First-principles data

crystal & symmetry & case & functional & remark & electron affinity (EA) [eV] & expt. \\
\hline
orthorhombic GeS & Pnma & sheet, 2 layers & rSCAN & - & 3.49 & GeS (Pnma): electron affinity 4.11 eV (photoemission ionisation energy minus band gap) \\
ordered Sn0.5Ge0.5Se0.5Te0.5 & R3m & (11-20) surface plane, 14.9 Å thick & DFT-PBE & - & 4.12 & - \\
Ga3In3S2Se4 & Cm & 2D sheet, layer count 2 & r²SCAN+D3(BJ) & doubtful & 4.28 & - \\
MgZnO2 & P4/mmm & (110) surface, 6.4 Å film & PBE+D4 & - & 3.23 & - \\
alpha-SSn & - & (010) surface plane, 6.0 Å thick & DFT-r2SCAN & - & 4.34 & SSn (Pnma): electron affinity 3.65 eV (single crystal, 300 K, XPS and IPES) \\
MoSeTe & P3m1 & 2D sheet, 1 monolayer & DFT (LDA) & doubtful & 4.43 & - \\
alpha-PbO2-type GeO2 & - & (001) surface plane, 7.2 Å thick & DFT-PBE & - & 5.58 & - \\
AlGaInP3 & P3m1 & (11-20) surface plane, 5.9 Å thick & DFT-PBE & - & 4.88 & - \\
BiSbSe2Te & R3m & 2D sheet, 1 monolayer & r²SCAN+rVV10 & - & 4.67 & - \\
1T-Se2Sn & - & 2D sheet, layer count 2 & PBE0@PBE & - & 4.83 & Se2Sn (P-3m1): electron affinity 5.18 eV (n-type) \\
ordered Mg0.6Cd0.4O & Immm & (010) surface plane, 4.4 Å thick & DFT-PBEsol & - & 3.46 & - \\
BiSbSeTe2 & C2/m & sheet, 2 layers & PBE+D3(BJ) & - & 4.47 & - \\
tetragonal HfO2 & - & (100) surface plane, 9.0 Å thick & DFT-PBE & - & 1.95 & HfO2 (phase not stated): electron affinity 2.5 eV \\
Li3LaCSe & P3m1 & (11-20) surface, 4.0 Å film & AM05 & - & 1.80 & - \\
Hf2Se6Ti & R-3 & 2D sheet, layer count 2 & DFT-r2SCAN & - & 5.33 & - \\
B3 BeTe & - & (110) surface plane, 5.9 Å thick & revPBE & - & 4.34 & - \\
O2Si & Pna21 & (010) surface plane, 10.7 Å thick & DFT-PBE & - & 4.34 & O2Si (amorphous): electron affinity 0.9 eV (300 K, approximate) \\
HfO4Sn & P-421m & (100) surface plane, 4.8 Å thick & DFT-PBE & - & 5.46 & - \\
ordered PbS0.5Se0.5 & P2/m & (110) surface plane, 3.7 Å thick & DFT (LDA) & - & 3.84 & - \\
ordered Mg0.25Cd0.25Zn0.5S & P3m1 & (11-20) surface plane, 7.8 Å thick & HSE06@PBE & - & 3.36 & - \\
In3SSeTe & Cm & 2D sheet, 1 monolayer & DFT (LDA) & doubtful & 4.51 & - \\
baddeleyite-type NNbO & - & (001) surface plane, 7.6 Å thick & DFT-PBE & - & 5.12 & - \\
HSn3 & - & 2D sheet, F-terminated in place of the outermost H & DFT-PBE & doubtful: the k-points may have missed a band edge, or a crossing of bands & 6.75 & - \\
ordered Ga0.8Al0.2P0.4As0.6 & R3m & (11-20) surface plane, 7.9 Å thick & DFT-PBEsol & - & 4.19 & - \\
AgGaSbCl & R3m & (11-20) surface, 8.7 Å film & DFT-PBE & - & 3.72 & - \\
CMg2OSr & - & slab cut parallel to the (11-20) plane, ≈8-Å-thick layer with the outermost Sr substituted by Ca, indices in the ordered crystal's lattice basis & DFT-HSE06 & doubtful: the step to a band edge, which was taken from another method's bands, may not hold here & 3.08 & - \\
ordered In0.5Ga0.5Se & R3m & 2D sheet, layer count 2 & HSE06@PBE & doubtful & 4.43 & - \\
Br3Sb & C2/m & 2D sheet, layer count 4 & PBE+D3(BJ) & - & 4.26 & - \\
S2SeZn3 & Imm2 & (100) surface plane, 7.7 Å thick & PBE0@PBE & - & 2.91 & - \\
rock-salt NaCl & Fm-3m & (110) surface, 4.0 Å film & revPBE & - & 1.80 & NaCl (rock salt, Fm-3m): electron affinity 0.5 eV (single crystal, from lowering of Na work function at Na colloids in NaCl, photoconductivity versus photoemission threshold) \\
ordered Mg0.2Cd0.8Te & Imm2 & (100) surface plane, 4.7 Å thick & DFT-PBE & - & 3.43 & - \\
O4TiW & Imm2 & (100) surface plane, 6.0 Å thick & DFT-r2SCAN & - & 3.88 & - \\